Calculated properties

BaAg2GeTe4 (I222), (301) surface / r2SCAN+rVV10 / specific surface energy 0.46 J/m²
hexagonal Na2TaH6 (P-62m) / DFT (r2SCAN) / plasma energy ħω_p (r2SCAN) 3.03 eV / electrical resistivity of a square nanowire 8 nm wide at 300 K (r2SCAN) 62.6 μΩ cm / phonon-limited resistivity at 77 K from the Ziman formula (r2SCAN) 9.33 μΩ cm / Drude relaxation time at 300 K (r2SCAN) 8.1 fs / temperature coefficient of the phonon-limited resistivity at 300 K in r2SCAN 0.451 % per K / ratio of the largest to the smallest principal resistivity calculated with r2SCAN 1.68
orthorhombic NaBi(CO3)2 (Pmc21) / rev-vdW-DF2 / net magnetic moment μ 0.00 μ_B/atom
orthorhombic yttrium sesquisulfide (Immm) / DFT (r2SCAN) / volume 26.3 Å3/atom [experimental value: Y2S3 (P21/m): volume = 23.57 Å³/atom (293 K, diffraction)]
YNbB4 (P6/mmm), spin-orbit: if heavy / DFT (r2SCAN) / phonon-limited resistivity at 300 K along the most conductive direction (r2SCAN, with any spin-orbit correction) 7.12 μΩ cm / ratio of worst-direction to best-direction resistivity in r2SCAN, after any SOC correction 2.10 / phonon-limited resistivity at 77 K from the Ziman formula (r2SCAN, including any spin-orbit correction) 0.47 μΩ cm / d ln ρ_e-ph/dT at T = 300 K (r2SCAN, SOC-corrected where applicable) 0.515 % per K / Drude relaxation time at 300 K 27.6 fs / plasma energy ħω_p (r2SCAN) 4.53 eV
orthorhombic magnesium indium sulfide (Imma) / r2SCAN+rVV10 / density ρ 4.12 g/cm3 / energy relative to competing phases -7 meV per atom / cohesion energy 3.83 eV per atom [experimental value: MgIn2S4 (spinel, Fd-3m): density = 4.132 g/cm³ (X-ray density)]
cubic PtSi2 (Fm-3m) / DFT (r2SCAN) / shear modulus G 22 GPa / modulus of elasticity in tension 64 GPa
monoclinic lithium metavanadate (P21/c) / DFT (r2SCAN) / shear modulus G 23 GPa / modulus of elasticity in tension 59 GPa
(20-21)-oriented hexagonal Zn2ScAlO5 surface (P63/mmc) / DFT (r2SCAN) (remark: may be polar) / specific surface energy 1.34 J/m²
orthorhombic zinc cyanamide (Cmc21) / DFT (r2SCAN) / density ρ 3.35 g/cm3 / energy relative to competing phases 14 meV per atom / cohesion energy 4.80 eV per atom
MgHf3B8 (P6/mmm), (11-21) surface / DFT (r2SCAN) / specific surface energy 2.93 J/m²
MgAl2S4 (R-3m) / a photodiode's simulation (drift-diffusion, with HSE06's gap and AMSET on r2SCAN's bands) (remark: for evenly absorbed light, since the calculation absorbs none) / photodiode cut-off frequency 7.55 GHz / photodiode saturation current density 2246.5 A/cm²
tetragonal WMo2Tc3Al (P4/mmm) / DFT-PBEsol / volume 14.6 Å3/atom
Heusler Ru2HfSn (Fm-3m) / DFT (r2SCAN) / density ρ 12.66 g/cm3 / cohesion energy 6.25 eV per atom / density of states at the Fermi energy 0.034 per eV per atom
Ga3OCl4 (P-1) / hybrid DFT (HSE06) / computed minimum direct energy gap 4.54 eV
tetragonal MgInAlTe4 (I-4) / hybrid DFT (HSE06) / computed minimum direct energy gap 2.38 eV
triclinic K3Pb5ThF17 (P1) / DFT (r2SCAN) / volume 16.4 Å3/atom
PdPtS2 (Pmmm), temperature: 300 / hybrid DFT (HSE06) / lattice thermal conductivity (LTC) along the highest-LTC direction, HSE06-BTE, 300 K 88.75 W m⁻¹ K⁻¹ / HSE06-BTE average κ_lat at 300 K with no isotope scattering 73.45 W m⁻¹ K⁻¹ / 4-phonon scattering normalised by total scattering for heat-transporting modes at 300 K (phonon Boltzmann equation, HSE06 hybrid DFT) 7.0 % / MFP below which phonons contribute 50% of κ_lat at 300 K (HSE06, BTE) 179.9 nm / lattice thermal conductivity along the a axis at 300 K from the Boltzmann transport equation with HSE06 88.75 W m⁻¹ K⁻¹ / phononic thermal conductivity κ_ph parallel to the crystallographic b axis at 300 K from the BTE at the HSE06 level 55.35 W m⁻¹ K⁻¹
orthorhombic Hf3NiO (Cmcm) / DFT (r2SCAN) / shear modulus G 87 GPa / modulus of elasticity in tension 226 GPa
monoclinic Dy6ReO12 (P21/c) / DFT-PBEsol / volume 13.4 Å3/atom
Zn2In2RhVO9 (Cm) / hybrid DFT (HSE06) / volume 11.4 Å3/atom
cubic LiBe (Fd-3m) / DFT (r2SCAN) / minimum over directions of the r2SCAN phonon-limited resistivity ρ at 300 K 7.86 μΩ cm / ratio of the largest to the smallest principal resistivity calculated with r2SCAN 1.00 / phonon-limited resistivity at 77 K from the Ziman formula (r2SCAN) 0.37 μΩ cm / temperature coefficient of the phonon-limited resistivity at 300 K in r2SCAN 0.457 % per K / Drude relaxation time at 300 K (r2SCAN) 9.0 fs / plasma energy ħω_p (r2SCAN) 8.30 eV
(110)-oriented monoclinic Ca2AlSbO6 surface (P21/c) / DFT (r2SCAN) / specific surface energy 1.52 J/m²
monoclinic LiGa2TaN4 (Pc) / DFT (r2SCAN) (remark: without LO-TO splitting) / highest Γ-point phonon frequency 846 cm-1
orthorhombic CaAl (Cmcm) / r2SCAN, from the optical spectrum / free-carrier plasma energy 4.33 eV
monoclinic bismuth pyrotitanate (Cc) / r2SCANh / optical permittivity ε_opt 6.05 / frequency of the lowest Γ-point optical mode 36 cm-1 / frequency of the highest optical mode at the Γ point (LO–TO splitting included) 803 cm-1
monoclinic ZnAl2TiN4 (Pc) / DFT (r2SCAN) / volume 11.2 Å3/atom
monoclinic Nb2MoO8 (P21) / r2SCAN+rVV10 / net magnetic moment μ 0.00 μ_B/atom
tetragonal In4SbP3 (P-4m2) / r2SCAN+rVV10 / shear modulus G 30 GPa / modulus of elasticity in tension 77 GPa
hexagonal beryllia (P63mc) / DFT (r2SCAN) / bulk modulus B_0 225 GPa [experimental value: BeO (wurtzite, P63mc): bulk modulus = 224.4 GPa (298 K, adiabatic, Hill average from single-crystal constants, ultrasonic pulse)]
orthorhombic Nb2MnCo2NiSb3 (Imm2) / DFT (r2SCAN) (remark: the magnetic order is undecided) / maximum local magnetic moment 4.09 Bohr magnetons / magnetic polarization J 0.00 T / absolute value of the spin polarization at E_F 0.00 % / E(lowest non-FM order) − E(FM) -2 meV per magnetic atom
orthorhombic Rb4Pt3S5 (Fmmm) / DFT (r2SCAN) / net magnetic moment μ 0.00 μ_B/atom